Computed values

Compound & Space group & Case & Theory & Remark & Result & experiment \\
\hline
TlPdBa & Pbcm & - & r2SCAN & - & bulk modulus B0 41 GPa & - \\
BiNbO4 (bismuth niobate) & Cmc21 & - & r2SCAN & no self-trapped carrier was found & self-trapping energy of the electron polaron 0.00 eV & - \\
PdMg2La & Cmcm & H at an interstitial site & r2SCAN & in a cell of 16 atoms & binding energy of a single interstitial H atom 0.39 eV; effective volume of one added hydrogen atom 1.8 Å³ & - \\
PtFeSb4 & P21/c & - & r2SCAN & - & enthalpy of formation -0.21 eV/atom & - \\
AlGaZnTe4 & I-4 & - & TASK & - & excess of the minimum direct energy gap over Eg (DFT, TASK functional) 0.21 eV & - \\
spinel cadmium chromium selenide & Fd-3m & - & r2SCAN+U & - & density 5.56 g/cc; decomposition energy ΔEd (compound minus competing phases) -29 meV/atom & density = 5.68 g/cm³ (spinel) \\
Cs4TlBr6 & P4/mnc & (101) surface & HSE06, as a correction to r2SCAN+rVV10 & the crystal distorts in a learned potential & ionization energy (HSE06) 4.83 eV; electron affinity (EA) from the HSE06 hybrid functional 4.28 eV & - \\
Nb4N5 & I4/m & - & r2SCAN & - & surface energy γ of the lowest-energy face in its most stable termination 1.32 J m⁻² & - \\
Cu3As & Pmmn & - & r2SCAN & - & bulk modulus B0 131 GPa & - \\
HgBa & Pm-3m & (321) facet & r2SCAN & - & surface energy γ 0.49 J m⁻² & - \\
Ce3GeO8 & I-42m & - & r2SCAN & - & surface oxygen vacancy formation energy 2.18 eV & - \\
Zn3Pd & I4/mmm & - & r2SCAN & - & enthalpy of formation -0.38 eV/atom & - \\
Al2Ga4O9 & C2/m & (100) facet & r2SCAN & - & surface energy γ 0.77 J m⁻² & - \\
Pb3SrS4 & Pm-3m & - & r2SCAN+rVV10 & - & shear modulus of elasticity 32 GPa; Young's modulus 82 GPa & - \\
ZnBeSi2N4 & Pc & atoms: as cut & DD-RSH-CAM & - & computed electronic band gap from the dielectric-dependent range-separated hybrid DD-RSH-CAM 6.86 eV & - \\
Ga2Ba3O6 & I4/mmm & (001) facet & r2SCAN & - & E_vac − E_VBM 3.68 eV & - \\
PtCa2N2 & C2/m & - & r2SCAN+rVV10 & - & density 6.92 g/cc; decomposition energy ΔEd (compound minus competing phases) 123 meV/atom; atomization energy per atom 4.79 eV/atom & - \\
SbSiTe3 & R-3 & - & DD-RSH-CAM & - & computed electronic band gap from the dielectric-dependent range-separated hybrid DD-RSH-CAM 0.71 eV & band gap = 0.6 eV (powder, optical absorption edge) \\
ordered Hf0.5Ti0.5O2 & P21212 & - & derived from HSE06, and from the study of doping limits (r2SCAN, against HSE06's band edges) & - & width of the Fermi-level window between the doping limits 2.83 eV & - \\
Ga2Ni2Ge & P-3m1 & (10-10) facet, no spin & r2SCAN & - & work function 4.74 eV & - \\
Ga3RuHo & Pm-3m & - & PBEsol & - & shear modulus of elasticity 67 GPa; Young's modulus 170 GPa & - \\
SnGaZnSb3 & Imm2 & - & r2SCAN & - & density 5.58 g/cc; decomposition energy ΔEd (compound minus competing phases) 31 meV/atom; atomization energy per atom 2.64 eV/atom; DOS at the Fermi level 0.00 per eV per atom & - \\
antiperovskite lithium oxychloride & - & - & r2SCAN+rVV10 & - & density 2.13 g/cc; decomposition energy ΔEd (compound minus competing phases) 24 meV/atom; atomization energy per atom 3.83 eV/atom & - \\
orthorhombic strontium stannate & Pnma & (101) facet & r2SCAN+rVV10 & - & surface energy γ 1.52 J m⁻² & - \\
gamma-gallium selenide & R3m & - & r2SCAN+rVV10 & - & shear modulus of elasticity 20 GPa; Young's modulus 50 GPa & - \\
MoSi2-type CuHf2 & - & - & r2SCAN & - & mean atomic volume 18.4 Å^3/atom & volume = 18.64 Å³/atom (diffraction) \\
NbBa2O4 & I4/mmm & (001) facet & r2SCAN & - & surface energy γ 0.49 J m⁻² & - \\
α-Sr2CuB2O6 & - & - & r2SCAN+U & the magnetic order is undecided & magnetic moment per atom 0.09 μ_B/atom & - \\
Mg2GeSiN4 & Pmn21 & - & HSE06, of the electrons alone, at long wavelengths & - & optical index n 2.065; birefringence 0.090 & - \\
Ta2NaN3 & P-3m1 & - & r2SCAN & - & magnetic moment per atom 0.00 μ_B/atom & - \\
LaGeS3 & P21/c & - & r2SCAN & - & computed E_gap 2.31 eV & - \\
Pb4Y5 & Cmce & - & r2SCAN & - & mean atomic volume 29.7 Å^3/atom & - \\